Compound & Space group & Case & measured & Theory & Remark & Result \\
\hline
mercury(II) orthoborate (Hg3(BO3)2) & R-3c & - & - & r²SCAN, averaged at 300 K & - & avg. mh* 4.28 m₀ \\
gallium(II) sulfide (GaS) & R-3m & - & - & r²SCAN+rVV10 with independent particles and HSE06's gap, where absorption reaches 1 per μm & by direct transitions alone, 0.37 eV above the indirect gap & photon energy at which the absorption coefficient reaches 1 μm⁻¹ 2.78 eV \\
I3P12Y & P-1 & - & - & r²SCAN+rVV10 & - & ΔEf -0.38 eV per atom \\
MoB2 & Pmmn & - & MoB2 (P6/mmm): volume = 8.27 Å³/atom (diffraction) & DFT (r2SCAN) & - & volume 9.5 Å3/atom \\
Cs2S3O6 & C2/c & - & - & r²SCAN+rVV10 & - & ΔEf -1.66 eV per atom \\
Cl6LuRh & P312 & - & - & rev-vdW-DF2 & - & calculated band gap 1.72 eV \\
Cd2Tm2Zn15 & R-3m & - & - & r²SCAN, quasi-harmonic to first order & - & direction-averaged linear expansion coefficient αL(300 K) computed with the r2SCAN functional 19.0 10⁻⁶/K; thermodynamic Gruneisen parameter γth at T = 300 K from the r2SCAN meta-GGA 2.06; thermal pressure coefficient αK_T at 300 K calculated with r²SCAN 5.17 MPa/K \\
Ag2CdZn & P4/mmm & wavelength: 633, thickness: 10 & - & DFT (r2SCAN) & - & lowest plasma energy ħω_p over all polarisations 8.18 eV; reflectance R at λ = 633 nm 71 %; localised surface plasmon Q factor (−ε1/ε2) for 633 nm light 1.05; L* value 85; a* 3; CIELAB yellow-blue coordinate b* 2 \\